DFT results

Formula, Space group, System, observed, Method, Volume [Å³/atom]
beta-tin telluride, -, +2.25% equibiaxial strain in (0001), unstrained SnTe (Fm-3m): volume 31.11 Å³/atom (diffraction), PET-OMat-S (machine-learned potential), 33.3
cristobalite-type boron phosphate, -, -, volume 10.38 Å³/atom (diffraction), PBE+D3(BJ), 10.5
Hf3NbO8, Amm2, +0.75% equibiaxial strain in (001), -, PBE, 11.4
PbSi5Ge6, P3m1, -, -, PBE, 23.5
ScAlO3, Imma, -, ScAlO3 (Pnma): volume 9.30 Å³/atom (diffraction), PBEsol, 9.5
Ti2Cr2AlN3, P63mc, -4.5% equibiaxial strain in (0001), -, MACE-MPA-0 (machine-learned potential), 9.9
Sc2InN3, C2/m, -, -, PET-OMAD-S (machine-learned potential), 11.6
Ba2AsNbO6, P4/mmm, -, -, PBE, 14.5
In3Al3PSb5, P3m1, -, -, PET-MAD-S 1.6 (machine-learned potential), 30.5
cesium copper trichloride, P63/mmc, -, CsCuCl3 (P6122): volume 26.94 Å³/atom (diffraction), PBEsol, 25.1
cubic BaSnO3, Pm-3m, +2.4% biaxial strain in the (110) plane, unstrained BaSnO3 (Pm-3m): volume 13.87 Å³/atom (diffraction), PET-OMAD-S (machine-learned potential), 14.5
CsHgAs3O6, R3, +1% equibiaxial strain in (0001), -, PET-OMat-S (machine-learned potential), 22.0
ordered Sn0.25Ge0.375Si0.375, Cm, +0.8% uniaxial deformation along [001], -, r²SCAN+rVV10, 24.5
silicon carbide, P63/mmc, -, SiC (R3m): volume 10.35 Å³/atom (diffraction), CHGNet 0.3.0 (machine-learned potential), 8.4
GeAs2STe3, Imm2, at p = 1 GPa, -, PET-OMat-S (machine-learned potential), 27.0
CdAl, Fd-3m, -, -, LDA, 19.4
ordered YSc2.5Ga0.5N4, C222, -, -, LDA, 11.6
tetragonal NbRu, -, -0.5% uniaxial deformation along [110], unstrained NbRu (P4/mmm): volume 15.21 Å³/atom (diffraction), PBEsol, 15.4
ordered Cd0.25Hg0.25Zn0.5S, P1, "Cm-type order, 54% pairs of dissimilar atoms", -, PBEsol, 22.0
beta-silicon nitride, P63/m, -1% equibiaxial strain in (10-10), "unstrained Si3N4 (P63/m): volume 10.40 Å³/atom (295 K, diffraction)", PBEsol, 10.3
ordered In0.5Ga1.5O3, Cm, +1% equibiaxial strain in (010), -, GFN1-xTB (tight binding), 12.7
MgZn3O4, Pmc21, Pmc21 order with 33% unlike pairs, -, PBE, 12.3
Fe5Co2Pd2Ni, Amm2, +2% uniaxial strain along [100], -, PBEsol, 12.0
ordered AgCl0.8Br0.2, C2/m, -, -, MACE-MPA-0 (machine-learned potential), 22.8